Simulation summary

Formula & Space group & Case & Method & Remark & Calculated band gap [eV] & observed \\
\hline
1T-CrSe$_{2}$ & - & (0001) in-plane biaxial strain of +3% & vdW-DF-cx & - & 0.00 & CrSe2 (1H (trigonal prismatic) monolayer, P63/mmc): band gap 0.75 eV (monolayer, film, nanostructure, scanning tunneling spectroscopy) \\
Ca$_{3}$SiS & P3m1 & - & HSE06+D3(BJ)-ATM & - & 1.44 & - \\
NiAs$_{2}$O$_{6}$ & P$\bar{3}$1m & - & r²SCAN+rVV10 & - & 2.62 & - \\
LuPbAsI2 & P-6m2 & - & r²SCAN+rVV10 & - & 1.13 & - \\
CdI2-type PtSe$_{2}$ & - & in the unit cell of PtS$_{2}$ & vdW-DF-C09 & doubtful: it relaxed to a cell whose proportions differ from the given one's by over 8% & 0.00 & PtSe2 (1T, P-3m1): band gap 0.62 eV (film, bilayer, scanning tunneling spectroscopy) \\
Si$_{2}$GeO$_{6}$ & C222 & (100) in-plane biaxial strain of -1.2% & HSE06@PBE & - & 6.43 & - \\
HfZrSi2O8 & I-4m2 & - & AM05+SOC & - & 4.79 & - \\
Ga₄InAlN₆ & Cm, no. 8 & - & HSE06@PBE & - & 2.69 & - \\
Cd5HgS2Se4 & P3m1 & +2.4% biaxial strain in the (0001) plane & HSE06@PBE & - & 1.02 & - \\
Ag$_{2}$Cu$_{2}$OS & Cmm2 & [100] axis strained uniaxially by -3% & B3LYP & - & 2.15 & - \\
CdZnGa$_{4}$O$_{8}$ & F$\bar{4}$3m & (110) in-plane biaxial strain of -1.2% & HSE06@PBE & - & 3.62 & - \\
tetragonal BaTiO3 & P4mm & - & HSE06 hybrid DFT & - & 3.18 & band gap 3.3 eV (perovskite, approximate) \\
Ga$_{4}$P$_{2}$AsSb & Cm & in the unit cell of In$_{4}$P$_{2}$AsSb & DFT (PBE) & - & 0.00 & - \\
Ga$_{2}$O$_{3}$ & Ia$\bar{3}$ & - & r2SCAN meta-GGA & - & 3.17 & Ga2O3 (C2/m): band gap 4.9 eV (direct) \\
CoNiSi$_{4}$ & R$\bar{3}$m & [0001] axis strained uniaxially by -0.75% & revTPSS & - & 0.00 & - \\
ZrSSe & P3m1 & - & GW (G0W0@PBE) & - & 1.01 & ZrSSe (alloy, P-3m1): band gap 1.32 eV (optical absorption) \\
ScLuAl2O6 & P-3m1 & +2.25% shear strain between [0001] and [1-100] & DFT (PBE) & - & 4.00 & - \\
NiSb$_{2}$F$_{12}$ & P$\bar{1}$ & - & HSE06 hybrid DFT & - & 5.70 & - \\
Cd4HgZnS6 & Cm & at 2 GPa & HSE06@PBE & - & 1.76 & - \\
LaH$_{2}$ & P4$_{2}$/mnm & - & PBEsol+SOC & - & 0.00 & LaH2 (Fm-3m): band gap 0 eV (a metal, no gap) \\
ordered GeS$_{0.5}$Se$_{0.5}$ & Pmc2$_{1}$ & - & rVV10 & - & 1.12 & GeS0.5Se0.5 (alloy, Pnma): band gap 1.28 eV (optical absorption) \\
ZrNbCSi & R3m & - & r2SCAN meta-GGA & - & 0.00 & - \\
ordered Mo$_{0.5}$W$_{0.5}$N & P$\bar{6}$m2 & (10$\bar{1}$0) in-plane biaxial strain of +2.4% & DFT (PBEsol) & - & 0.00 & - \\
InSbS$_{3}$ & C2/m & - & PBE+D3(BJ) & - & 0.00 & - \\